Formula; Space group; Case; measured; Functional; Theoretical smallest direct gap [eV]
tetragonal LuScO2Br2; P4mm; -3.6% equibiaxial strain in (001), other strain components zero; -; PBE+D3(BJ); 3.957
orthorhombic CsAuCuCl3; Ama2; +1.6% uniaxial strain parallel to [100]; -; HSE06+D3(BJ)-ATM; 2.431
orthorhombic Cd2HgF6; Immm; +1% isotropic strain within the (100) plane; -; DFT (LDA); 1.691
orthorhombic ordered Hf0.5Zr0.5O2; Cmmm; -; -; PBE0@PBE; 6.405
PbCdBr4; -; sheet; -; hybrid DFT (HSE06); 4.577
trigonal AlBNAs; P3m1; -; -; GW (G₀W₀@PBE); 1.278
aluminum arsenide; -; -1% isotropic strain within the (001) plane; unstrained AlAs (F-43m): smallest direct gap 3.0 eV (approximate); HSE06@PBE; 2.595
tetragonal zinc indium sulfide; I-4; with the lattice vectors of ZnGa2S4; unstrained ZnIn2S4 (hexagonal, P63mc): band gap 2.4 eV (powder, UV-vis diffuse reflectance); HSE06@PBE; 2.688
tetragonal LaYAl2O6; I-42m; -4.5% [001] uniaxial strain, lateral dimensions fixed; -; hybrid DFT (HSE06); 5.491
monoclinic ordered AlP0.5As0.5; Pm; +1.6% uniaxial strain parallel to [010]; -; DFT (PBE); 1.329
orthorhombic AlGaPAs; Pmc2_1; -; -; SCAN; 1.577
tetragonal Hf2ZrTiO8; P-42m; -0.5% isotropic strain within the (001) plane; -; hybrid DFT (HSE06); 5.246
CdI2-type hafnium disulfide; -; -3.6% equibiaxial strain in (0001), other strain components zero; -; HSE06@PBE; 2.356
tetragonal barium ditelluride; I4/mcm; -1% isotropic strain within the (001) plane; -; GW (G₀W₀@PBE); 1.622
rhombohedral alumina; R3m; -1.2% uniaxial strain parallel to [0001]; unstrained Al2O3 (corundum (alpha), R-3c): optical gap 8.8 eV (300 K, optical spectroscopy); HSE06@PBE; 6.022
tetragonal Ba2TiZrO6; P4/mmm; -; -; hybrid DFT (HSE06); 3.828
rhombohedral KLiNb2O6; R3m; +0.8% isotropic strain within the (0001) plane; -; PW91; 2.181
tetragonal Tl2SnPbI6; P4/m; -; -; DFT (PBE); 1.104
rhombohedral BiAlO3; -; -1.2% uniaxial strain parallel to [0001]; -; HSEsol; 4.008
hexagonal ordered Ge1.5Si1.5N4; P-6; -; -; hybrid DFT (HSE06); 4.864
MgZnO2; R-3m; -; MgZnO2 (alloy, P63mc): band gap 4.5 eV (film); DFT (PBEsol); 2.928
NaLiNb2O6; R3; +3.6% biaxial strain in the (0001) plane; -; HSE06@PBE; 4.888
AlSb; F-43m; -; smallest direct gap 2.3 eV (zincblende, 295 K, critical point E0, electroreflectance); DFT (PBEsol); 1.500
triclinic TiSi2GeO8; P-1; -; -; GW (G₀W₀@PBEsol); 3.936